Computed values

TiTa3Zr2N6 (space group R32)
functional: HSE03
calculated band gap: 0.0 eV

rhombohedral Ga4InPAs4 (space group R3m, #160), -0.75% biaxial strain in the (0001) plane
functional: DD-RSH-CAM
calculated band gap: 0.9 eV

cubic CoMo3 (space group Pm-3n, #223)
functional: PBEsol
density of states within about 0.4 eV of the Fermi level: 1.130 states/eV per atom
spin polarisation near the Fermi level: -16.00 %
largest spin moment on one atom: 0.976 μB

monoclinic LaRb3Cl6 (space group C2/m, #12)
functional: DD-RSH-CAM
calculated smallest direct gap: 8.884 eV

hexagonal GaPtSc (space group P-62m, #189)
functional: BEEF-vdW
calculated band gap: 0.0 eV

monoclinic TiMgNa2Te4 (space group P2/m, #10)
functional: PET-OMAD-S (machine-learned potential)
shear modulus (Hill average): 16.46 GPa
Young's modulus (Hill average): 42.30 GPa
Poisson's ratio (Hill average): 0.285
longitudinal speed of sound in a polycrystal: 3.369 km/s
transverse speed of sound in a polycrystal: 1.847 km/s
elastic Debye temperature: 204.2 K

cubic InNi2Ti (space group Fm-3m, #225)
functional: RPA@r²SCAN
formation energy: -0.4 eV per atom
observed: formation enthalpy -114 kJ/mol (by high-temperature direct reaction calorimetry)

orthorhombic BrF5 (space group Cmc21, #36), at 4.5 GPa
functional: MACE-MPA-0+D3(BJ) (machine-learned potential)
remark: doubtful: it relaxed to a cell whose proportions differ from the given one's by over 8%
lowest optical phonon at the zone centre (negative if imaginary): -59.49 cm⁻¹

CrWSb4 (space group I422)
functional: PBEsol+SOC
remark: doubtful: it includes the strain energy of another functional's geometry
energy of mixing from CrSb2 and WSb2 in the I4/mcm structure: -28.25 meV/atom

tetragonal PtS
functional: r²SCAN
lattice constant a: 3.497 Å
lattice constant c: 6.111 Å
density: 10.10 g/cm³
mean distance to the nearest neighbour: 2.322 Å
shortest distance from Pt to its first shell of neighbours: 2.322 Å
longest distance from Pt to its first shell of neighbours: 2.322 Å
observed: a = 3.47, c = 6.11 Å (cooperite, tetragonal), density 10.25 g/cm³

Ta2Al3Sn (space group Fmmm)
functional: r²SCAN+SOC
density of states within about 0.2 eV of the Fermi level: 0.278 states/eV per atom

ScAgS2 (space group P3m1)
functional: HSE06
calculated smallest direct gap: 3.086 eV

Pb4MgSe2Te3 (space group R3m)
functional: HSE06
formation energy: -0.6 eV per atom

trigonal CMo2 (space group P-3m1, #164), +1.5% biaxial strain in the (10-10) plane, other dimensions held
functional: r²SCAN
calculated band gap: 0.0 eV
observed: unstrained MoC0.5 (alloy, β, hexagonal, P63/mmc): band gap 0 eV (a metal, no gap)

tetragonal GaCuMg (space group I4mm, #107)
functional: MACE-MPA-0 (machine-learned potential)
remark: doubtful: it relaxed to a cell whose proportions differ from the given one's by over 8%
lowest optical phonon at the zone centre (negative if imaginary): 130.9 cm⁻¹

YScGe2 (space group Amm2)
functional: SevenNet-0 (machine-learned potential)
lowest optical phonon at the zone centre (negative if imaginary): 34.03 cm⁻¹

ZrAl2Ge (space group I4/mmm)
functional: PBEsol
remark: without LO-TO splitting
highest zone-center phonon frequency: 318 cm⁻¹

tetragonal In4Co (space group I4/mmm, #139)
functional: MACE-MPA-0 (machine-learned potential)
elastic Debye temperature: 174.1 K

monoclinic RhBa4AsBrCl (space group P2/m, #10)
functional: PBEsol
formation energy: -1.4 eV per atom

tetragonal perovskite TiBaO3, -2.4% biaxial strain in the (110) plane, other dimensions held
functional: SOGGA
calculated smallest direct gap: 1.832 eV
observed: unstrained TiBaO3 (P4mm): smallest direct gap 3.05 eV (298 K, optical absorption)

Zr2TiCu (space group P4/mmm)
functional: PET-OMat-S (machine-learned potential)
volume: 19 Å³ per atom

orthorhombic MoWC2 (space group Amm2, #38)
functional: AM05
remark: doubtful: it includes the strain energy of another functional's geometry
formation energy: -0.2 eV per atom

orthorhombic NbSbS (space group Immm, #71)
functional: PBEsol
lowest optical phonon at the zone centre (negative if imaginary): -110.8 cm⁻¹

P4Se3 (space group Pnma)
functional: PET-OMat-S+D3(BJ) (machine-learned potential)
lowest optical phonon at the zone centre (negative if imaginary): 26.44 cm⁻¹

triclinic Po3Se2S4 (space group P1, #1)
functional: LDA
remark: doubtful: it relaxed to a cell whose proportions differ from the given one's by over 8%
volume: 25 Å³ per atom

monoclinic SnPb2MgSe4 (space group C2/m, #12), at 2 GPa
functional: r²SCAN
volume: 26 Å³ per atom

tetragonal PdRhTi4 (space group P4/mmm, #123)
functional: mBEEF
volume: 15 Å³ per atom

trigonal CdAs2O6 (space group P-31m, #162)
functional: PBEsol
calculated smallest direct gap: 2.478 eV

rhombohedral In2SrP2 (space group R-3m, #166)
functional: CAM-B3LYP
volume: 26 Å³ per atom
observed: In2SrP2 (P63/mmc): volume 25.86 Å³/atom (90 K, diffraction)

tetragonal PbSn (space group P4/mmm, #123)
functional: PBEsol
volume: 28 Å³ per atom

trigonal CdAuLaSb2 (space group P3m1, #156)
functional: rVV10
calculated band gap: 0.0 eV

monoclinic AuAsCO (space group P21/m, #11), on the lattice of AgAsCO
functional: HSE06+D3(BJ)
calculated smallest direct gap: 1.754 eV